1. CeOS in F-43m, cubic: r2SCAN+D3(BJ) (remark: without LO-TO splitting) highest-frequency Γ mode without LO–TO splitting 328 1/cm
2. SnSeO₄ in Pnma, orthorhombic: DFT-PBEsol average volume per atom 15 Å^3/atom
3. WMo₂Al in Ama2, orthorhombic, -2.4% uniaxial strain along [001]: DFT-r2SCAN DOS near EF (about ±0.2 eV) 0.422 states/eV per atom, elastic strain energy 9.177 meV/atom, uniaxial normal stress (compression negative) -8.114 GPa
4. WMoS2Te2 in P-6m2: r2SCAN+rVV10 calculated Eg 0.0 eV
5. ordered Ga₀.₂₅Al₀.₇₅N in P-4m2, tetragonal, -3.6% biaxial strain in the (110) plane: TASK (remark: doubtful) direction-averaged hole mass mh (harmonic mean) 0.920 m0
6. PaOBr₃ (protactinium(V) oxybromide) in C2/m, monoclinic, +1.2% shear strain between [100] and [010]: r2SCAN+D3(BJ) average nearest-neighbor distance 2.526 Å, smallest first-neighbour distance of protactinium 2.182 Å, distance from Pa to its farthest first-shell neighbor 2.325 Å
7. ordered SnSe₀.₅S₁.₅, two-dimensional structure, +3% biaxial strain in its plane: DFT-r2SCAN EA 5.5 eV
8. K₂PdC₂ in P-3m1, trigonal: DFT-PBEsol ε(0) 11
9. ZnPb₃ in I4/mmm, tetragonal: MACE-MPA-0 (machine-learned potential) ΔHf 0.1 eV atom⁻¹
10. SiGe₂N₄ in P2₁/m, monoclinic, +3% shear strain between [001] and [010]: PET-MAD-S 1.6 (machine-learned potential) elastic strain energy 2.713 meV/atom, shearing stress 2.496 GPa
11. KFeCr2O8 in C2/m, -1% biaxial strain in the (001) plane: DFT-PBE distance from Cr to its farthest first-shell neighbor 1.680 Å, lattice strain perpendicular to the (001) planes 0.861 %
12. FeCoB₂ in P2₁/m, monoclinic, +3% uniaxial strain along [001]: DFT-PBEsol distance from Co to its farthest first-shell neighbor 2.132 Å, average transverse strain -0.959 %
13. TaSbS5 in I4mm: DFT-PBE average volume per atom 36 Å^3/atom
14. ZrMoSe3Te in P3m1: r2SCAN+rVV10 average volume per atom 24 Å^3/atom
15. Ga₂AlAs₃ in P3m1, trigonal: r2SCAN+rVV10 average volume per atom 23 Å^3/atom
16. siderite (FeCO3) in R-3c, spins alternating (10-10) planes: DFT-r2SCAN highest spin moment of any atom 3.433 Bohr magnetons [experiment: FeCO3 (calcite type, R-3c): ordered moment = 5 μB (for Fe, neutron diffraction)]
17. ZB indium monophosphide: MACE-MPA-0 (machine-learned potential) compression modulus 69 GPa [experiment: bulk modulus = 72.5 GPa]
18. antifluorite diberyllium carbide, -1.5% uniaxial strain along [110]: DFT-PBE average volume per atom 7 Å^3/atom [experiment: unstrained Be2C (Fm-3m): volume = 6.77 Å³/atom (diffraction)]
19. Ag₃AsO₃ in R3c, rhombohedral, +1% biaxial strain in the (0001) plane: DFT-PBEsol length of lattice vector a 8.084 Å, c 10.30 Å, crystal density 7.629 g/cm3, average nearest-neighbor distance 1.977 Å, smallest first-neighbour distance of silver 2.236 Å, distance from Ag to its farthest first-shell neighbor 2.541 Å
20. Ag2Cu3AuSn2 in Pm, +0.5% biaxial strain in the (001) plane: CHGNet 0.3.0 (machine-learned potential) (remark: doubtful: it relaxed to a cell whose proportions differ from the given one's by over 8%) average volume per atom 17 Å^3/atom
21. B11 TiAg, -0.75% uniaxial strain along [100]: PET-MAD-S 1.6 (machine-learned potential) average volume per atom 17 Å^3/atom [experiment: unstrained TiAg (P4/mmm): volume = 17.17 Å³/atom (diffraction)]
22. ordered Na₂Mo₀.₅W₀.₅O₄ in F-43m, cubic: DFT-r2SCAN length of lattice vector a 9.069 Å, crystal density 4.449 g/cm3, average nearest-neighbor distance 1.952 Å, smallest first-neighbour distance of molybdenum 1.777 Å, distance from Mo to its farthest first-shell neighbor 1.777 Å
23. ordered Hf₀.₇₅Zr₀.₂₅Se₂ in C2/m, monoclinic, +1% biaxial strain in the (100) plane: PBE+D3(BJ) (remark: doubtful: the gap is so narrow that the bands may be inverted) direction-averaged hole mass mh (harmonic mean) 0.389 m0
24. 4H-carborundum, at 3 GPa: HSE06+D3(BJ) calculated minimum direct energy gap 4.415 eV [experiment: SiC (cubic, F-43m) at ambient pressure: smallest direct gap = 6.0 eV (300 K)]
25. LiScAs₂O₇ in C2, monoclinic: DFT-HSE06 calculated Eg 5.6 eV
26. WTiO₄ in Cmmm, orthorhombic, +3.6% uniaxial strain along [100], other dimensions held: DFT-PBE DOS near EF (about ±0.2 eV) 0.669 states/eV per atom, elastic strain energy 22.70 meV/atom, uniaxial normal stress (compression negative) 17.93 GPa
27. vacancy-ordered double perovskite Rb2SeBr6 in Fm-3m: PET-MAD-S 1.6 (machine-learned potential) ΔHf -1.2 eV atom⁻¹
28. Si6CGe5 in P3m1, +1.6% biaxial strain in the (0001) plane: GFN1-xTB (tight binding) average volume per atom 21 Å^3/atom
29. CsTlPb2F6 in R3: DFT-PBE average volume per atom 23 Å^3/atom
30. Si₂N₂O (disilicon dinitride oxide) in Cmc2₁, orthorhombic: GW (G0W0@PBE) calculated Eg 7.1 eV
31. ordered Hf₀.₇₅Zr₀.₂₅O₂ in Amm2, orthorhombic: DFT-PBEsol average volume per atom 11 Å^3/atom
32. GaAl2As3 in I-4m2, -1% biaxial strain in the (001) plane: DFT-PBEsol calculated minimum direct energy gap 1.111 eV